compound & space group & system & method & remark & result & expt. \\
\hline
Pt1 Se2 & - & Bi on the Pt site in a sheet, 14.3% Bi-doped & GFN1-xTB (tight binding) & - & N(E) within ~0.4 eV of E_F 0.256 states/eV per atom & - \\
Ga1 In1 Se1 Te1 & C2 & - & MACE-MPA-0 (machine-learned potential) & - & bulk modulus 13 GPa & - \\
W2S3Se & Pm & - & PET-OMat-S+D3(BJ) (machine-learned potential) & - & E_form -0.85 eV atom⁻¹ & - \\
(10-10) Al3 Cu1 surface & P-3m1 & 9.7 Å thick layer & DFT-PBEsol & - & nearest-neighbor distance averaged over all atoms 2.546 Å; slab thickness d between the centres of the outermost atoms 7.345 Å; minimum distance between any two atoms 2.470 Å & - \\
(010) C1 N2 Ta2 W1 surface & Amm2 & 5.8 Å thick layer & vdW-DF & - & work function Φ 4.10 eV & - \\
O4 Ru1 Ti1 & Cmmm & Ta on the Ti site, 1-in-4 replacement & SevenNet-0 (machine-learned potential) & - & substitution energy E_sub -0.23 eV & - \\
Bi1 Cr2 O6 Sb1 & R3 & - & DFT-PBE & - & largest atomic spin magnetic moment 2.847 μB & - \\
Al1 O3 Ti1 & R3c & - & DFT-PBE & - & N(E) within ~0.4 eV of E_F 0.490 states/eV per atom; spin polarization P close to the Fermi level 97.73 %; largest atomic spin magnetic moment 1.120 μB & - \\
Ge1 I2 & R-3m & - & rev-vdW-DF2 & - & V/N 35.9 Å3/atom & Ge1 I2 (P-6m2): volume 32.94 Å³/atom (diffraction) \\
MoPt2Si3 & Pmc21 & - & DFT-PBEsol & - & unit cell dimension a 3.495 Å; b lattice parameter 9.150 Å; unit-cell parameter c 5.471 Å & a = 3.484, b = 9.151, c = 5.482 Å (293 K, diffraction, on the paper's own axes) \\
Al1 Ga1 N3 Sc1 & Imm2 & neutral Ga vacancy, 30 atoms/cell & DFT (LDA) & doubtful: the moment doesn't fit the electron count, so bands are partly filled on this k-mesh & net spin magnetisation per cell 1.361 μB; largest atomic spin magnetic moment 0.179 μB & - \\
Al1 Ga5 Sb6 & Cm & - & PET-MAD-S 1.6 (machine-learned potential) & - & Voigt–Reuss–Hill shear modulus 27.64 GPa; VRH-averaged elastic modulus E 69.84 GPa & - \\